orthorhombic Ca2Si [Pnma]
functional: PBEsol
G_VRH: 22.92 GPa
VRH-averaged elastic modulus E: 57.31 GPa
Poisson's ratio (Voigt–Reuss–Hill average): 0.250
speed of sound (longitudinal, polycrystalline): 5.523 km/s
polycrystalline transverse sound velocity: 3.188 km/s

AlB2-type TaB2 [P6/mmm]
functional: PBE
cell volume per atom: 9.2 Å^3/atom
measured: volume 8.90 Å³/atom (diffraction)